{"formula": "Li2CdMn3O8", "sg": "R-3m", "xc": "PBE", "E_form [eV/atom]": -1.7}
{"formula": "Ga4SeS3", "sg": "P3m1", "case": "+2.4% strain along [1-100], no Poisson relaxation", "xc": "PBE+D3(BJ)", "nearest-neighbor distance averaged over all atoms [Å]": 2.396, "minimum distance from Se to its nearest neighbors [Å]": 2.456, "first-shell Se bond distance (max.) [Å]": 2.465}
{"formula": "GaB5N3Sb3", "sg": "P-6m2", "xc": "rev-vdW-DF2", "remark": "doubtful", "lattice constant c [Å]": 19.28}
{"formula": "Si3Sb4", "sg": "I-43d", "xc": "PET-MAD-S 1.6 (machine-learned potential)", "lowest zone-centre optic mode frequency (negative when imaginary) [cm⁻¹]": 49.36}
{"formula": "BaSrCu2O4", "sg": "Amm2", "case": "-1.6% [100] uniaxial strain", "xc": "PBE", "atomic volume [Å3/atom]": 16}
{"formula": "TaMoIn6", "sg": "P4/mmm", "case": "+1.5% biaxial strain in the (100) plane", "xc": "PBE+rVV10L", "magnetic moment per atom [μB/atom]": 0.1}
{"formula": "SrBaTi2O6", "sg": "P4/mmm", "case": "(001) in-plane biaxial strain of -1%", "xc": "PBEsol", "perpendicular strain ε⊥ along the (001) normal [%]": 0.665}
{"formula": "Cs2Tl2BrCl5", "sg": "I4mm", "case": "-3.6% strain along [100], no Poisson relaxation", "xc": "PBEsol", "remark": "doubtful", "hole eff. mass (directional harmonic avg.) [m_e]": 0.521}
{"formula": "WVS3Se", "sg": "P3m1", "xc": "r2SCAN", "density of states within about 0.2 eV of the Fermi energy [states/eV per atom]": 0.097, "electron spin polarization in an energy window around EF [%]": -51.87, "largest local spin magnetic moment μ_spin [μB]": 0.865}
{"formula": "Lu2HfSiO7", "sg": "Cm", "xc": "PBE", "calculated lowest direct bandgap [eV]": 4.514}
{"formula": "ScTlS2", "sg": "P63/mmc", "case": "+2% biaxial strain in the (10-10) plane", "xc": "r2SCAN", "E(ε) − E(0) [meV/atom]": 6.395, "avg. in-plane stress (+ = tension) [GPa]": 2.147}
{"formula": "Cd4Se3Te", "sg": "P4/mmm", "xc": "r2SCAN", "density of states within about 0.2 eV of the Fermi energy [states/eV per atom]": 0.139}
{"formula": "rock-salt scandium nitride", "case": "(001) in-plane biaxial strain of +0.8%", "xc": "LDA", "calculated Eg [eV]": 0.0, "expt.": "unstrained ScN (Fm-3m): band gap = 0.9 eV"}
{"formula": "Mn3Ni2VO8", "sg": "C2/m", "xc": "PBE+U", "lattice constant a [Å]": 19.38, "length of lattice vector b [Å]": 6.173, "lattice constant c [Å]": 5.366, "conventional unit cell angle β [degrees]": 99.30}
{"formula": "YH2Cl", "sg": "P6/mmm", "xc": "PBE0", "calculated lowest direct bandgap [eV]": 2.689}
{"formula": "BaAg2O2", "sg": "I4_1/amd", "xc": "PW91", "atomic volume [Å3/atom]": 19}
{"formula": "wurtzite AlP", "sg": "P63mc", "case": "+1.12% shear strain between [11-20] and [0001]", "xc": "AM05", "E(ε) − E(0) [meV/atom]": 0.295, "shear component of the stress tensor [GPa]": 0.410}
{"formula": "SnWO5", "sg": "Pm", "xc": "PBEsol", "lowest zone-centre optic mode frequency (negative when imaginary) [cm⁻¹]": -102.5}
{"formula": "PbGe3O8", "sg": "Cmmm", "xc": "HSE03", "calculated lowest direct bandgap [eV]": 1.426}
{"formula": "Cs2CuF6", "sg": "Fm-3m", "case": "-2% uniaxial strain along [111]", "xc": "MACE-MPA-0 (machine-learned potential)", "atomic volume [Å3/atom]": 23, "expt.": "unstrained Cs2CuF6 (Fm-3m): volume = 19.41 Å³/atom (diffraction)"}
{"formula": "InGaCdO4", "sg": "R3m", "xc": "CHGNet 0.3.0 (machine-learned potential)", "lowest zone-centre optic mode frequency (negative when imaginary) [cm⁻¹]": 61.63}
{"formula": "BaGd2S4", "sg": "Pnma", "xc": "PBE+U", "E_form [eV/atom]": -2.4}
{"formula": "Sb2RuAlO6", "sg": "C2/m", "xc": "RPBE", "calculated Eg [eV]": 0.0}
{"formula": "GeSn3O8", "sg": "Cmmm", "xc": "PBE", "density [g/cc]": 6.491, "nearest-neighbor distance averaged over all atoms [Å]": 1.996, "lattice constant a [Å]": 6.695, "length of lattice vector b [Å]": 6.725, "lattice constant c [Å]": 6.328, "mean distance between the tin site and the 6 closest atoms [Å]": 2.085}
{"formula": "AgCu2In", "sg": "P3m1", "xc": "PBE+D3(BJ)", "remark": "doubtful", "density of states within about 0.2 eV of the Fermi energy [states/eV per atom]": 0.279}
{"formula": "Al5C3As", "sg": "P6_3mc", "xc": "PET-MAD-S 1.6 (machine-learned potential)", "remark": "without LO-TO splitting", "maximum zone-center phonon frequency (no LO-TO splitting) [cm⁻¹]": 879}
{"formula": "SnGeS2", "sg": "Pmn2_1", "case": "under +1.5% shear between [001] and [010]", "xc": "GLLB-SC", "calculated lowest direct bandgap [eV]": 1.788}
{"formula": "wurtzite InAs", "sg": "P63mc", "xc": "PET-OMat-S (machine-learned potential)", "atomic volume [Å3/atom]": 30, "expt.": "InAs (F-43m): volume = 27.79 Å³/atom (diffraction)"}
{"formula": "FePdGeSi", "sg": "P2_1", "case": "at the lattice parameters of FeNiGeSi", "xc": "PBE", "nearest-neighbor distance averaged over all atoms [Å]": 2.337, "mean distance between the palladium site and the 13 closest atoms [Å]": 2.625}
{"formula": "GeSi5N8", "sg": "Pm", "case": "+6.75% shear strain between [010] and [001]", "xc": "GFN1-xTB (tight binding)", "CBM effective mass [m_e]": 0.91}
{"formula": "Si2CGe", "sg": "Pmn2_1", "xc": "PBE+D3", "calculated Eg [eV]": 0.0}
{"formula": "Fe2PtNi", "sg": "P2/m", "xc": "PET-OMat-S (machine-learned potential)", "atomic volume [Å3/atom]": 13}